Computed values

| Compound | Space group | Case | Functional | Remark | Result | lab value |
|---|---|---|---|---|---|---|
| Sc2TiC3 | P-3m1 | - | MACE-MPA-0 (machine-learned potential) | - | arithmetic mean of the Voigt and Reuss shear moduli 91.74 GPa; Young's modulus (Voigt–Reuss–Hill average) 230.9 GPa; elastic stiffness c11 276.0 GPa; elastic stiffness c12 88.68 GPa; elastic stiffness c13 107.2 GPa; elastic stiffness c33 276.3 GPa | - |
| Cd4HgZnTe6 | P3m1 | - | r²SCAN | - | arithmetic mean of the Voigt and Reuss shear moduli 14.89 GPa; Young's modulus (Voigt–Reuss–Hill average) 39.91 GPa; elastic stiffness c11 61.35 GPa; elastic stiffness c12 33.18 GPa; elastic stiffness c13 26.97 GPa | - |
| Ag3SnTe4 | Pmn2_1, orthorhombic | - | SevenNet-l3i5 (machine-learned potential) | - | arithmetic mean of the Voigt and Reuss shear moduli 9.32 GPa; Young's modulus (Voigt–Reuss–Hill average) 25.74 GPa; Poisson's ratio νH in the Hill approximation 0.381; polycrystalline longitudinal elastic wave velocity vl 2.882 km s⁻¹; transverse acoustic velocity vT in polycrystalline form 1.265 km s⁻¹; Debye temperature derived from elastic moduli 131.3 K | - |
| Zn4STe3 | R3m, rhombohedral | - | GGA-PBEsol | - | arithmetic mean of the Voigt and Reuss shear moduli 24.93 GPa; Young's modulus (Voigt–Reuss–Hill average) 64.87 GPa; elastic stiffness c11 92.07 GPa; elastic stiffness c12 37.19 GPa; elastic stiffness c13 32.20 GPa | - |
| Y2Zn2Pb | P4/mbm, tetragonal | - | GGA-PBEsol | - | arithmetic mean of the Voigt and Reuss shear moduli 40.77 GPa; Young's modulus (Voigt–Reuss–Hill average) 102.2 GPa; elastic stiffness c11 120.7 GPa; elastic stiffness c12 39.65 GPa; elastic stiffness c13 49.28 GPa; elastic stiffness c33 105.7 GPa | - |
| Cs2AgAuS2 | Ama2, orthorhombic | - | GGA-PBEsol | - | arithmetic mean of the Voigt and Reuss shear moduli 18.66 GPa; Young's modulus (Voigt–Reuss–Hill average) 48.21 GPa; frequency of the highest optical mode at Γ in the computed cell 288.1 cm-1; configurational energy relative to the ordered P-6m2 structure containing 0% unlike pairs 4.011 meV per atom; Poisson's ratio νH in the Hill approximation 0.292; polycrystalline longitudinal elastic wave velocity vl 3.186 km s⁻¹ | - |
| SrAuIn | Pnma, orthorhombic | - | SevenNet-l3i5 (machine-learned potential) | - | arithmetic mean of the Voigt and Reuss shear moduli 9.49 GPa; Young's modulus (Voigt–Reuss–Hill average) 26.54 GPa; Poisson's ratio νH in the Hill approximation 0.398; polycrystalline longitudinal elastic wave velocity vl 2.629 km s⁻¹; transverse acoustic velocity vT in polycrystalline form 1.081 km s⁻¹; Debye temperature derived from elastic moduli 121.1 K | - |
| COS | R3m | - | r²SCAN+D3(BJ) | - | arithmetic mean of the Voigt and Reuss shear moduli 3.98 GPa; Young's modulus (Voigt–Reuss–Hill average) 10.01 GPa; elastic stiffness c11 10.98 GPa; elastic stiffness c12 4.66 GPa; elastic stiffness c13 0.79 GPa | - |
| Ti6In2N | P-3m1, trigonal | - | PET-OMat-S (machine-learned potential) | doubtful: the cell is unstable against strain in DFT | arithmetic mean of the Voigt and Reuss shear moduli 57.82 GPa; Young's modulus (Voigt–Reuss–Hill average) 148.6 GPa; elastic stiffness c11 188.4 GPa; elastic stiffness c12 75.84 GPa; elastic stiffness c13 71.12 GPa; elastic stiffness c33 228.2 GPa | - |
| Ca2BO3F | R-3c, rhombohedral | - | r²SCAN | - | arithmetic mean of the Voigt and Reuss shear moduli 7.65 GPa; Young's modulus (Voigt–Reuss–Hill average) 21.96 GPa; elastic stiffness c11 79.96 GPa; elastic stiffness c12 43.95 GPa; elastic stiffness c13 44.94 GPa | - |
| CsTlLi2Br4 | I-42m, tetragonal | - | GGA-PBEsol | - | arithmetic mean of the Voigt and Reuss shear moduli 6.40 GPa; Young's modulus (Voigt–Reuss–Hill average) 16.85 GPa; Poisson's ratio νH in the Hill approximation 0.317; polycrystalline longitudinal elastic wave velocity vl 2.360 km s⁻¹; transverse acoustic velocity vT in polycrystalline form 1.222 km s⁻¹ | - |
| Dy4SnSiS2 | I-4m2, tetragonal | - | SevenNet-0 (machine-learned potential) | - | arithmetic mean of the Voigt and Reuss shear moduli 23.46 GPa; Young's modulus (Voigt–Reuss–Hill average) 63.86 GPa; elastic stiffness c11 182.3 GPa; elastic stiffness c12 24.27 GPa; elastic stiffness c13 26.87 GPa; elastic stiffness c33 169.1 GPa | - |
| Mn4Co2GaSi | P-4m2, tetragonal | - | PET-OMat-S (machine-learned potential) | - | arithmetic mean of the Voigt and Reuss shear moduli 104.0 GPa; Young's modulus (Voigt–Reuss–Hill average) 262.7 GPa; elastic stiffness c11 345.0 GPa; elastic stiffness c12 72.27 GPa; elastic stiffness c13 140.1 GPa; elastic stiffness c33 271.5 GPa | - |
| Mg3LuAl2N3O3 | C2/m, monoclinic | - | GGA-PBEsol | - | arithmetic mean of the Voigt and Reuss shear moduli 138.7 GPa; Young's modulus (Voigt–Reuss–Hill average) 332.7 GPa; Poisson's ratio νH in the Hill approximation 0.199; polycrystalline longitudinal elastic wave velocity vl 8.180 km s⁻¹; transverse acoustic velocity vT in polycrystalline form 5.013 km s⁻¹ | - |
| Ni2Ge3Si | Aem2, orthorhombic | - | MACE-MPA-0 (machine-learned potential) | - | arithmetic mean of the Voigt and Reuss shear moduli 48.32 GPa; Young's modulus (Voigt–Reuss–Hill average) 127.4 GPa; Poisson's ratio νH in the Hill approximation 0.318; polycrystalline longitudinal elastic wave velocity vl 5.157 km s⁻¹; transverse acoustic velocity vT in polycrystalline form 2.663 km s⁻¹; Debye temperature derived from elastic moduli 361.9 K | - |
| ZrNbCAs | P-3m1, trigonal | P-3m1 ordered phase, 15% dissimilar pairs | PET-MAD-S 1.6 (machine-learned potential) | - | arithmetic mean of the Voigt and Reuss shear moduli 112.0 GPa; Young's modulus (Voigt–Reuss–Hill average) 275.1 GPa; elastic stiffness c11 283.0 GPa; elastic stiffness c12 89.86 GPa; elastic stiffness c13 116.1 GPa; elastic stiffness c33 312.7 GPa | - |
| Ag8Cu | C2/m, monoclinic | - | PET-OMat-S (machine-learned potential) | - | arithmetic mean of the Voigt and Reuss shear moduli 22.62 GPa; Young's modulus (Voigt–Reuss–Hill average) 62.59 GPa; Poisson's ratio νH in the Hill approximation 0.383; polycrystalline longitudinal elastic wave velocity vl 3.469 km s⁻¹; transverse acoustic velocity vT in polycrystalline form 1.508 km s⁻¹; Debye temperature derived from elastic moduli 196.5 K | - |
| Cr3GaC2 | P6_3/mmc, hexagonal | - | PET-OMat-S (machine-learned potential) | - | arithmetic mean of the Voigt and Reuss shear moduli 115.8 GPa; Young's modulus (Voigt–Reuss–Hill average) 286.1 GPa; elastic stiffness c11 316.5 GPa; elastic stiffness c12 94.59 GPa; elastic stiffness c13 117.8 GPa; elastic stiffness c33 326.8 GPa | - |
| GaP (gallium(III) phosphide) | Pa-3, cubic | constrained to the GaAs lattice | GGA-PBEsol | - | arithmetic mean of the Voigt and Reuss shear moduli 46.50 GPa; Young's modulus (Voigt–Reuss–Hill average) 103.0 GPa; elastic stiffness c11 106.8 GPa; elastic stiffness c12 12.11 GPa; elastic stiffness c44 45.93 GPa; Poisson's ratio νH in the Hill approximation 0.107 | unstrained GaP (F-43m): shear modulus = 56.5 GPa, Young's modulus = 140 GPa, Poisson's ratio = 0.31 (single crystal) |
| Zr4Pd3Au | Pm | - | MACE-MPA-0 (machine-learned potential) | - | arithmetic mean of the Voigt and Reuss shear moduli 26.79 GPa; Young's modulus (Voigt–Reuss–Hill average) 74.38 GPa; Poisson's ratio νH in the Hill approximation 0.388; polycrystalline longitudinal elastic wave velocity vl 3.955 km s⁻¹; transverse acoustic velocity vT in polycrystalline form 1.692 km s⁻¹; Debye temperature derived from elastic moduli 211.4 K | - |
| LaPtSbO6 | P312, trigonal | - | SevenNet-l3i5 (machine-learned potential) | - | arithmetic mean of the Voigt and Reuss shear moduli 43.71 GPa; Young's modulus (Voigt–Reuss–Hill average) 118.3 GPa; elastic stiffness c11 210.8 GPa; elastic stiffness c12 126.3 GPa; elastic stiffness c13 100.5 GPa; elastic stiffness c33 160.1 GPa | - |
| CuTlTe2 | P-4m2 | - | PBEsol+D3(BJ) | - | arithmetic mean of the Voigt and Reuss shear moduli 16.52 GPa; Young's modulus (Voigt–Reuss–Hill average) 44.86 GPa; elastic stiffness c11 77.44 GPa; elastic stiffness c12 33.75 GPa; elastic stiffness c13 45.81 GPa; elastic stiffness c33 66.35 GPa | - |
| Pt3Mg | I4/mmm, tetragonal | - | EAM (force field) | - | arithmetic mean of the Voigt and Reuss shear moduli 45.13 GPa; Young's modulus (Voigt–Reuss–Hill average) 126.8 GPa; elastic stiffness c11 256.1 GPa; elastic stiffness c12 209.4 GPa; elastic stiffness c13 200.7 GPa; elastic stiffness c33 259.9 GPa | - |
| PdSi3P4 | I-42m, tetragonal | - | SevenNet-l3i5 (machine-learned potential) | - | arithmetic mean of the Voigt and Reuss shear moduli 16.28 GPa; Young's modulus (Voigt–Reuss–Hill average) 45.93 GPa; elastic stiffness c11 96.10 GPa; elastic stiffness c12 81.05 GPa; elastic stiffness c13 77.57 GPa; elastic stiffness c33 107.5 GPa | - |
| ZrTeS4 | P2/m, monoclinic | - | rev-vdW-DF2 | - | arithmetic mean of the Voigt and Reuss shear moduli 22.92 GPa; Young's modulus (Voigt–Reuss–Hill average) 56.27 GPa; Poisson's ratio νH in the Hill approximation 0.227 | - |
| MgAl2HfO6 | R3, rhombohedral | - | SevenNet-l3i5 (machine-learned potential) | - | arithmetic mean of the Voigt and Reuss shear moduli 94.52 GPa; Young's modulus (Voigt–Reuss–Hill average) 241.1 GPa; elastic stiffness c11 345.7 GPa; elastic stiffness c12 152.7 GPa; elastic stiffness c13 93.96 GPa; elastic stiffness c33 267.6 GPa | - |
| Cs2MgGe | Cmcm, orthorhombic | constrained to the Cs2MgPb lattice | GGA-PBEsol | - | arithmetic mean of the Voigt and Reuss shear moduli 2.83 GPa; Young's modulus (Voigt–Reuss–Hill average) 7.36 GPa; Poisson's ratio νH in the Hill approximation 0.301; polycrystalline longitudinal elastic wave velocity vl 1.752 km s⁻¹; transverse acoustic velocity vT in polycrystalline form 0.936 km s⁻¹; Debye temperature derived from elastic moduli 86.49 K | - |
| CuPt | Pmma | - | EAM (force field) | - | arithmetic mean of the Voigt and Reuss shear moduli 35.34 GPa; Young's modulus (Voigt–Reuss–Hill average) 99.26 GPa; Poisson's ratio νH in the Hill approximation 0.404; polycrystalline longitudinal elastic wave velocity vl 3.607 km s⁻¹; transverse acoustic velocity vT in polycrystalline form 1.447 km s⁻¹; Debye temperature derived from elastic moduli 209.0 K | CuPt (R-3m): Debye temperature = 313.6 K (calorimetric, specific heat below 30 K) |
| Ta3Si5Ge | C2 | - | PET-MAD-S 1.6 (machine-learned potential) | - | arithmetic mean of the Voigt and Reuss shear moduli 134.0 GPa; Young's modulus (Voigt–Reuss–Hill average) 315.6 GPa; Poisson's ratio νH in the Hill approximation 0.178; polycrystalline longitudinal elastic wave velocity vl 5.965 km s⁻¹; transverse acoustic velocity vT in polycrystalline form 3.734 km s⁻¹; Debye temperature derived from elastic moduli 502.0 K | - |
| NbCo6Al5 | Cmmm, orthorhombic | - | SevenNet-l3i5 (machine-learned potential) | - | arithmetic mean of the Voigt and Reuss shear moduli 69.22 GPa; Young's modulus (Voigt–Reuss–Hill average) 183.5 GPa; Poisson's ratio νH in the Hill approximation 0.325; polycrystalline longitudinal elastic wave velocity vl 6.375 km s⁻¹; transverse acoustic velocity vT in polycrystalline form 3.244 km s⁻¹; Debye temperature derived from elastic moduli 469.7 K | - |
| K2HgF6 | Fm-3m, cubic | - | PET-MAD-S 1.6 (machine-learned potential) | - | arithmetic mean of the Voigt and Reuss shear moduli 9.28 GPa; Young's modulus (Voigt–Reuss–Hill average) 24.65 GPa; elastic stiffness c11 33.21 GPa; elastic stiffness c12 19.30 GPa; elastic stiffness c44 11.26 GPa; Poisson's ratio νH in the Hill approximation 0.328 | - |
| Y5ZrZn6 | Immm, orthorhombic | - | PET-MAD-S 1.6 (machine-learned potential) | - | arithmetic mean of the Voigt and Reuss shear moduli 29.66 GPa; Young's modulus (Voigt–Reuss–Hill average) 77.45 GPa; Poisson's ratio νH in the Hill approximation 0.306; polycrystalline longitudinal elastic wave velocity vl 4.252 km s⁻¹; transverse acoustic velocity vT in polycrystalline form 2.249 km s⁻¹; Debye temperature derived from elastic moduli 267.5 K | - |